Formula & Space group & Case & experiment & Method & Result \\
\hline
PtCu3 & Pm-3m & Mo substituting for Cu, 1 in 24 & - & r²SCAN & D(E) averaged from about 0.4 eV below to about 0.4 eV above E$_F$ 0.375 states/eV per atom \\
FGT & P6$_3$/mmc, hexagonal & - & ordered moment = 1.625 μB (for Fe, saturation moment per Fe at 0 K) & rVV10 & D(E) averaged from about 0.4 eV below to about 0.4 eV above E$_F$ 0.824 states/eV per atom; spin polarization P close to the Fermi level -21.46 %; largest atomic spin magnetic moment 2.459 Bohr magnetons \\